DFT results

r²SCAN+rVV10 predicts that Zr3I5Cl [P21/m, monoclinic] has a ρ_calc of 5.63 g cm⁻³, a formation energy with respect to competing phases of 30 meV per atom and an E_coh per atom of 4.13 eV atom⁻¹.
r²SCAN+U predicts that CsMnO(TeO3) [C2/m] has a cell volume per atom of 18 Å³ per atom.
PBE+U predicts that FeLiF6 [R-3, rhombohedral] has a cell volume per atom of 13 Å³ per atom.
PBEsol predicts that AgScCs2C6 [Amm2, orthorhombic] has a ρ_calc of 3.44 g cm⁻³.
r²SCAN+rVV10 gives Tl2Ag3ScSe4 [P42/nnm] a ρ_calc of 7.20 g cm⁻³ and an E_coh per atom of 3.58 eV atom⁻¹.
RPBE against the same mixture predicts that K2Si4S9 [P1, triclinic] (compare: mixture) has a ΔE_RPBE vs. competing-phase mixture of 116 meV per atom.
PBE gives PdPtF6 [R-3] a calculated lowest direct bandgap of 1.01 eV.
Measurements on Na2CrO4 (Cmcm) find a formation enthalpy of -1.987 eV/atom (298 K, Barin's thermochemical tables). PBE+U predicts that orthorhombic Na2CrO4 [Cmcm] has a heat of formation of -2.0 eV atom⁻¹.
When K2MnCl6 (Fm-3m) is measured, the volume is 24.92 Å³/atom (diffraction). r²SCAN+U gives potassium hexachloromanganate(IV) (K2MnCl6) [Fm-3m, cubic] a cell volume per atom of 25 Å³ per atom.
r²SCAN+rVV10 predicts that VNaAs [P4/nmm, tetragonal] has a total magnetic moment per atom of 0.0 μB per atom.
HSE06 gives PrBS3 [P-1] (remark: 4f levels left out) a calculated lowest direct bandgap of 3.27 eV.
r²SCAN+rVV10 gives TaRb2NF4 [P4mm, tetragonal] a G of 17 GPa and a Young's modulus of elasticity of 42 GPa.